Within DFT (r2SCAN), SrAl2ZrO6 (R32) is found to have an electron effective mass m* of 1.42 m_e. Within SCAN+rVV10, RbFeCl3 (Pm-3m) (-0.75% uniaxial strain parallel to [001]) is found to have a net spin moment of 0.00 μB/atom. Within SCAN, ZrCu3S4 (P-43m) ((001) in-plane biaxial strain of -1.5%) is found to have a density of states within about 0.2 eV of the Fermi energy of 0.985 states/eV per atom. Within DFT (PBEsol), ordered Zr0.5Ti0.5Si (Pmm2) (at 6 GPa) is found to have a density of states within about 0.4 eV of the Fermi energy of 0.535 states/eV per atom. Within SevenNet-0 (machine-learned potential), Ag7Cu (Fm-3m) is found to have a longitudinal wave speed cL in a polycrystal of 3.439 km s⁻¹, a polycrystalline transverse sound velocity of 1.310 km s⁻¹ and a Debye temperature from elastic constants of 170.8 K. C12H30I4N2 (C2/m) (at 6 GPa) was studied in DFT (PBEsol), where its static dielectric constant ε0 equals 6.4. Within HISS, C4H4N8O2 (P21/c) is found to have a computed lowest direct bandgap of 4.127 eV and a mh* (harmonic average over directions) of 3.509 m_e. Within rev-vdW-DF2, Bi2SnGeSb2Te8 (Pm) (remark: doubtful: the gap is so narrow that the bands may be inverted) is found to have an electron effective mass m* of 0.12 m_e. Within DFT (PBEsol), CoPd4NiSn2 (Amm2) is found to have a density of states within about 0.2 eV of the Fermi energy of 0.746 states/eV per atom, a spin polarization ratio near the Fermi energy of -43.52 % and a highest spin magnetic moment among all atomic sites of 1.316 μB. Within hybrid DFT (HSE06), Fe2Ni9Sn (P4/mmm) is found to have a net spin moment of 1.14 μB/atom. MnPt14Sn (P4/mmm) was studied in hybrid DFT (HSE06), where its computed band-gap energy equals 0.00 eV. CuAg2In2 (P-3m1) was studied in WC, where its density of states within about 0.2 eV of the Fermi energy equals 0.247 states/eV per atom. Zr5NbC5 (C2/m) (+1.5% uniaxial strain along [001]) was studied in DFT (r2SCAN), where its maximum distance from C to its first-shell neighbors equals 2.386 Å and its ⟨ε⊥⟩ equals -0.311 %. AlSCl (R3m) was studied in rev-vdW-DF2, where its VRH shear modulus G equals 16.28 GPa, its Young's modulus (Voigt–Reuss–Hill average) equals 41.03 GPa, its stiffness matrix element C11 equals 91.03 GPa, its stiffness matrix element C12 equals 25.12 GPa and its stiffness matrix element C13 equals 7.48 GPa. AlGa4NP4 (R3m) (-4.5% biaxial strain in the (0001) plane, other dimensions held) was studied in DFT (r2SCAN), where its ΔE vs. the undeformed cell equals 61.69 meV atom⁻¹ and its ⟨σ∥⟩ (tension positive) equals -13.24 GPa. Within DFT (r2SCAN), TaAg5Zn4 (P4/mmm) is found to have a density of states within about 0.2 eV of the Fermi energy of 0.353 states/eV per atom, a VRH shear modulus G of 35.37 GPa, a Young's modulus (Voigt–Reuss–Hill average) of 96.35 GPa, a stiffness matrix element C11 of 180.2 GPa, a stiffness matrix element C12 of 80.59 GPa and a stiffness matrix element C13 of 103.4 GPa. Within hybrid DFT (HSE06), Sr2RhZnN (P4/mmm) (remark: doubtful: it includes the strain energy of another functional's geometry) is found to have a ΔHf of -0.43 eV/atom. Within MACE-MPA-0 (machine-learned potential), VSe (Cmcm) (remark: doubtful: it relaxed to a cell whose proportions differ from the given one's by over 8%) is found to have a mean atomic volume of 17.9 Å^3/atom. When VSe (P63/mmc) is measured, the volume is 16.59 Å³/atom (diffraction). Within DFT (r2SCAN), Sc3TiSn2N2 (P3m1) (-0.8% biaxial strain in the (0001) plane) is found to have a computed band-gap energy of 0.00 eV. Within DFT (r2SCAN), ordered Mg0.125Zn0.875S0.875Se0.125 (P3m1) is found to have a ΔHf of -1.03 eV/atom. Ca3Al3Si2NbO14 (P321) was studied in MACE-MPA-0 (machine-learned potential), where its lowest q = 0 optical phonon frequency ν_opt (minus sign if imaginary) equals 67.50 cm⁻¹. Within hybrid DFT (HSE06), ordered Sn0.5Si0.5O2 (P312) (P312 ordered phase, 12% dissimilar pairs) is found to have a crystallographic density Dx of 3.005 g/cm3, a ⟨dNN⟩ of 1.750 Å, a unit cell dimension a of 5.304 Å and a lattice parameter c of 19.12 Å. BaAuRhP2 (I-4m2) was studied in optB88-vdW, where its ΔHf equals -0.62 eV/atom. Cd3Mg3S2Se4 (P3m1) was studied in SevenNet-0 (machine-learned potential), where its stiffness matrix element C44 equals 14.10 GPa, its polycrystalline Poisson's ratio ν (Hill average) equals 0.346, its longitudinal wave speed cL in a polycrystal equals 4.107 km s⁻¹, its polycrystalline transverse sound velocity equals 1.995 km s⁻¹ and its Debye temperature from elastic constants equals 221.9 K. Within hybrid DFT (HSE06), RuCo2NiAl4 (P4/mmm) ((100) in-plane biaxial strain of -1.2%) is found to have a computed band-gap energy of 0.00 eV. Within SOGGA11-X, inverse perovskite Sr3SnO is found to have a computed lowest direct bandgap of 1.454 eV. Within DFT (PBEsol), Ca2Au2AsSb (P3m1) (+1% biaxial strain in the (0001) plane) is found to have a density of states within about 0.2 eV of the Fermi energy of 0.064 states/eV per atom, a ΔE vs. the undeformed cell of 2.259 meV atom⁻¹ and a ⟨σ∥⟩ (tension positive) of 1.558 GPa. Within LDA (VWN), 2H-TaSe2 (-3% uniaxial strain parallel to [11-20]) is found to have a density of states within about 0.2 eV of the Fermi energy of 0.814 states/eV per atom. Sc4NO3 (Pm-3m) was studied in DFT-LDA, where its mean atomic volume equals 10.6 Å^3/atom. ordered SnS0.6Te0.4 (Immm) was studied in r2SCAN+rVV10, where its mean atomic volume equals 27.1 Å^3/atom. Within DFT (PBEsol), MoPd5Si4 (P4/mmm) is found to have a density of states within about 0.2 eV of the Fermi energy of 0.486 states/eV per atom, a VRH shear modulus G of 40.34 GPa, a Young's modulus (Voigt–Reuss–Hill average) of 113.2 GPa, a stiffness matrix element C11 of 237.0 GPa, a stiffness matrix element C12 of 166.0 GPa and a stiffness matrix element C13 of 179.7 GPa. Within DFT (PBEsol), CuIn2Bi (R3m) ((0001) in-plane biaxial strain of +1.2%) is found to have a density of states within about 0.2 eV of the Fermi energy of 0.439 states/eV per atom, an average band velocity magnitude at EF of 9.102 10⁵ m/s and a ⟨σ∥⟩ (tension positive) of 0.896 GPa.